PBE+D3(BJ) run on monoclinic Y₂GeI₂ in C2/m finished: compression modulus = 27 GPa
RPBE run on zinc-blende ZnS in F4̄3m, (110) surface, 5.8 Å slab finished: ionization potential = 6.0 eV; vs observed: ionisation energy = 7.5 eV ((110) face, photoemission)
SevenNet-l3i5 (machine-learned potential) run on AlInSc2O6 in R3 finished: formation enthalpy = -2.9 eV/atom
r2SCAN run on orthorhombic TiGeSi in F222 finished: cell volume per atom = 15 Å³/atom
PBE run on trigonal Ag₅In₃ in P3̄m1, Ag-site Pt (site 2 of 3), 1 in every 20 substituted finished: cell length a = 3.106 Å, length of lattice vector c = 20.15 Å, average distance from the dopant site to its 12 nearest neighbors = 2.974 Å, change in cell volume per atom = -0.549 %
HSE06+D3(BJ) run on GaSe, Sn substituting for Ga in a sheet, 1 in 18 finished: electron affinity = 3.6 eV
r2SCAN run on tetragonal WMoO₆ in P4mm, Mo-site Nb, 1 in every 4 substituted finished: cell length a = 5.325 Å, length of lattice vector c = 4.013 Å, average distance from the dopant site to its 5 nearest neighbors = 1.927 Å, change in cell volume per atom = 1.094 %
PBEsol run on rhombohedral AgCu₃O₂ in R3̄m (remark: doubtful) finished: mean electronic dielectric constant ε_∞ = 9.465
r2SCAN+D3(BJ) run on rhombohedral bismuth triselenide, atomically thin sheet, 2-layer stack finished: electron affinity = 5.0 eV
LDA run on Zn2SeTe in P3m1, (11-20) surface, 4.1 Å film finished: computed minimum direct band gap = 2.876 eV; vs observed: bulk ZnSe0.5Te0.5 (alloy, F-43m): band gap = 2.3 eV
r2SCAN+rVV10 run on hexagonal NbMoS₄ in P6̄m2, neutral vacancy on the S sublattice (next to 3 Mo), 24-atom supercell finished: DOS within ~0.4 eV of E_F = 0.426 states/eV per atom
PBE run on Si2CGe in P3m1, (11-20) surface, 3.5 Å film finished: surface formation energy = 0.3 J/m^2
rev-vdW-DF2 run on trigonal molybdenum sulfoselenide in P3̄m1, neutral antisite Mo on the S sublattice, 24-atom supercell, +3.6% in-plane biaxial strain, (0001)-oriented in the ordered crystal's frame finished: mean outward displacement of first-shell atoms from the defect site = -0.198 Å
LDA run on trigonal Cd₆S₃SeTe₂ in P3m1, neutral vacancy on the S sublattice (site 3 of 3), 36-site supercell, all Δμ = 0 relative to the elemental phases (remark: doubtful) finished: defect formation enthalpy ΔH_f = 3.0 eV
r2SCAN run on rhombohedral VCr₂AlO₆ in R3, Al-site Si, 1 in every 4 substituted (remark: not the ground state) finished: cell spin magnetic moment = 33 Bohr magnetons, highest spin magnetic moment among all atomic sites = 2.482 Bohr magnetons
PET-OMAD-S+D3(BJ) (machine-learned potential) run on monoclinic In₂Ga₂SSe₃ in Cm, atomically thin sheet, 1L finished: formation enthalpy = -0.4 eV/atom